When the (110) surface of MgHN (Ama2) (7.0 Å film) is calculated with r2SCAN, the theoretical direct band gap is 2.616 eV. When the (110) surface of LaY4As5 (C2/m) (7.8 Å film) is calculated with PBEsol, the theoretical direct band gap is 0.446 eV. When the (11-20) surface of NaGeBiTe3 (P3m1) (8.6 Å film) is calculated with HISS, the theoretical direct band gap is 1.756 eV. We ran HISS+SOC on lithium lutetium fluoride (LiLuF4) (I41/a) and found that its theoretical direct band gap is 11.09 eV. Experimentally, it has a band gap of 11.0 eV (scheelite). We ran HSE06 on the (100) surface of InGaSSe (Pmn21) (3.9 Å film) and found that its theoretical direct band gap is 1.952 eV. We ran HSE06@PBE on the (010) surface of Al2GaPAs2 (Imm2) (17.8 Å film) and found that its theoretical direct band gap is 2.269 eV. We ran rVV10 on an atomically thin sheet of LuSbI6 (C2) (2 layers) and found that its theoretical direct band gap is 2.474 eV. When the (010) surface of Pb4SnS5 (C2/m) (4.1 Å film) is calculated with r²SCAN+rVV10, the theoretical direct band gap is 1.957 eV. When the (010) surface of Sn2GeSi (P21/m) (8.6 Å film, hydrogen-capped) is calculated with LDA, the theoretical direct band gap is 1.095 eV. When an atomically thin sheet of ZrSSe (P2/m) (3 layers) is calculated with HISS, the theoretical direct band gap is 1.687 eV and the orientationally averaged effective hole mass (harmonic average) is 0.227 m₀. When an atomically thin sheet of HfZrSnSe6 (R3) (1 layer) is calculated with r²SCAN+D3(BJ), the theoretical direct band gap is 0.968 eV. When the (10-10) surface of MgZn2O3 (P-3m1) (5.2 Å film) is calculated with r2SCAN, the theoretical direct band gap is 0.413 eV. As measured, MgZn2O3 (alloy, P63mc) has a band gap of 3.99 eV (film, optical transmission). We ran r²SCAN+D3(BJ) on an atomically thin sheet of CdSn2I6 (C2/m) (2 layers) and found that its theoretical direct band gap is 2.250 eV. When the (10-10) surface of FrRb2Br3 (P-3m1) (8.6 Å film) is calculated with PBEsol, the theoretical direct band gap is 3.035 eV. When BaSbSe2F (P21/c) is calculated with HSE12+SOC, the theoretical direct band gap is 2.029 eV. When the (11-20) surface of In2Ga2N3As (P3m1) (3.5 Å film) is calculated with HSE06, the theoretical direct band gap is 2.627 eV. We ran HSE06 on BaMgSi (Pnma) and found that its theoretical direct band gap is 0.417 eV. We ran HISS on the (010) surface of alpha-osmium tetraphosphide (14.0 Å film) and found that its theoretical direct band gap is 1.375 eV. Experimentally, bulk OsP4 (h, triclinic, P-1) has a band gap of 0.6 eV (powder, 450 to 500 K, thermal gap, twice the resistivity activation energy, resistivity vs temperature). We ran WC on the (100) surface of RbLi2F3 (I4/mmm) (5.8 Å film) and found that its theoretical direct band gap is 5.680 eV. When the (010) surface of NaAuSe2 (P21/c) (8.4 Å film) is calculated with HISS, the theoretical direct band gap is 0.941 eV. When Sr3SiCl2 (Immm) is calculated with HSE06, the theoretical direct band gap is 0.673 eV. We ran PBEsol on the (11-20) surface of cesium hexafluoroiodate(V) (CsIF6) (R-3) (4.1 Å film) and found that its theoretical direct band gap is 3.968 eV. When the (11-20) surface of Sn2GeSe3 (P3m1) (6.2 Å film) is calculated with PBEsol, the theoretical direct band gap is 0.615 eV. We ran HISS on the (100) surface of Sr5SSe4 (I4/mmm) (8.7 Å film) and found that its theoretical direct band gap is 3.026 eV. When the (110) surface of Pb2Sn4S3Se3 (P2/m) (3.6 Å film) is calculated with HSE06, the theoretical direct band gap is 1.067 eV. When an atomically thin sheet of WMoS3Se (Pmn21) (2 layers) is calculated with r²SCAN+D3(BJ), the theoretical direct band gap is 1.449 eV. We ran HSE12 on the (100) surface of In2STe2 (Imm2) (6.5 Å film) and found that its theoretical direct band gap is 2.632 eV. When the (100) surface of KNa4I5 (Immm) (9.2 Å film) is calculated with HSE12, the theoretical direct band gap is 4.512 eV. When an atomically thin sheet of ScPoBr (Pmmn) (1 layer) is calculated with HSEsol, the theoretical direct band gap is 1.109 eV. When the (010) surface of SrScCuTe3 (P21/m) (8.4 Å film) is calculated with HSEsol, the theoretical direct band gap is 2.037 eV. We ran HSE06 on the (11-20) surface of SrPtO3 (R-3) (11.1 Å film) and found that its theoretical direct band gap is 2.156 eV. We ran LDA on the (010) surface of HgSbTeI (Cm) (4.2 Å film) and found that its theoretical direct band gap is 1.828 eV.